Ge2STe (Cm), +1.2% uniaxial strain along [100]; DFT-PBEsol (remark: doubtful); hole conductivity effective mass (directional harmonic mean) 0.084 m0
LiAuI4 (P21/c), +1.5% biaxial strain in the (001) plane, other dimensions held; LAK; hole conductivity effective mass (directional harmonic mean) 1.155 m0
O$_{8}$Si$_{3}$Zr (P2/m); DFT-PBE; hole conductivity effective mass (directional harmonic mean) 1.786 m0; Hill-averaged shear modulus G$_{H}$ 152.3 GPa; Hill Young's modulus E$_{H}$ 379.1 GPa; ν$_{VRH}$ 0.245; polycrystalline longitudinal sound velocity 9.951 km s⁻¹
ordered GeS$_{0.25}$Se$_{0.75}$ (P-1); DFT-PBE (remark: doubtful: the k-points may have missed a band edge, or a crossing of bands); hole conductivity effective mass (directional harmonic mean) 2.143 m0
S$_{4}$Se$_{2}$Zr$_{3}$ (P-1), biaxial ε$_{∥}$ = +1%, (001) plane; DFT-PBEsol; hole conductivity effective mass (directional harmonic mean) 0.677 m0
ordered ZnTe$_{0.25}$Se$_{0.75}$ (P-43m); DFT-PBEsol; hole conductivity effective mass (directional harmonic mean) 0.197 m0
N$_{8}$Si$_{3}$Zr$_{3}$ (R3), +2.4% biaxial strain in (0001), no Poisson relaxation; DFT-PBEsol; hole conductivity effective mass (directional harmonic mean) 2.315 m0; strain-induced change in total energy 12.65 meV atom⁻¹; half-trace of the in-plane stress tensor (compression negative) 7.315 GPa
α-titanium nitride bromide (Pmmn), biaxial ε$_{∥}$ = +1.5%, (001) plane; DFT (LDA); hole conductivity effective mass (directional harmonic mean) 0.200 m0; strain-induced change in total energy 5.821 meV atom⁻¹; half-trace of the in-plane stress tensor (compression negative) 3.609 GPa
As$_{8}$Ge$_{3}$K$_{4}$Na$_{4}$Si (C2); revPBE; hole conductivity effective mass (directional harmonic mean) 1.417 m0
ordered InGa$_{0.5}$Al$_{0.5}$O$_3$ (R3, no. 146); DFT-PBEsol; hole conductivity effective mass (directional harmonic mean) 1.937 m0
aluminium arsenide (AlAs); SCAN; hole conductivity effective mass (directional harmonic mean) 0.258 m0
Cd$_{4}$S$_{3}$Se$_{2}$Zn (R3m), biaxial ε$_{∥}$ = +0.8%, (0001) plane; DFT-r2SCAN; hole conductivity effective mass (directional harmonic mean) 0.362 m0; strain-induced change in total energy 0.771 meV atom⁻¹; half-trace of the in-plane stress tensor (compression negative) 0.750 GPa
ordered In$_{0.375}$Ga$_{0.625}$N (P3m1); DFT-r2SCAN; hole conductivity effective mass (directional harmonic mean) 0.452 m0
ordered Cd$_{0.25}$Zn$_{0.75}$O (Cm), biaxial ε$_{∥}$ = +1%, (100) plane; PBE+D3; hole conductivity effective mass (directional harmonic mean) 0.269 m0
Al$_{6}$AsP$_{5}$ (Pmm2); DFT-PBE; hole conductivity effective mass (directional harmonic mean) 0.435 m0
perovskite caesium calcium fluoride; DFT-r2SCAN (remark: doubtful); hole conductivity effective mass (directional harmonic mean) 3.588 m0
Ba$_{2}$FN (P-3m1); DFT (LDA); hole conductivity effective mass (directional harmonic mean) 1.991 m0
Zn2SSe (Cm); DFT-PBEsol; hole conductivity effective mass (directional harmonic mean) 0.342 m0
InLa$_{2}$LuO$_{6}$ (R3); DFT-r2SCAN; hole conductivity effective mass (directional harmonic mean) 1.835 m0
Al$_{3}$InO$_{8}$Zn$_{2}$ (R-3m); DFT-r2SCAN; hole conductivity effective mass (directional harmonic mean) 1.764 m0
SiGe5N8 (Pm), +2.4% biaxial strain in the (001) plane; TPSS; hole conductivity effective mass (directional harmonic mean) 1.411 m0
Al$_{3}$B$_{2}$GaP$_{6}$ (P31m); DFT (LDA); hole conductivity effective mass (directional harmonic mean) 0.398 m0
ordered Ga$_{0.5}$Al$_{1.5}$O$_{3}$ (Cm), biaxial ε$_{∥}$ = -1.5%, (001) plane; DFT-PBEsol (remark: doubtful); hole conductivity effective mass (directional harmonic mean) 2.857 m0
YTaO4 (Cmmm); DFT-PBEsol; hole conductivity effective mass (directional harmonic mean) 2.303 m0; Hill-averaged shear modulus G$_{H}$ 80.07 GPa; Hill Young's modulus E$_{H}$ 210.1 GPa; ν$_{VRH}$ 0.312; polycrystalline longitudinal sound velocity 6.453 km s⁻¹; vs experiment: YTaO4 (P2/c): Young's modulus = 182 GPa (film, nanoindentation)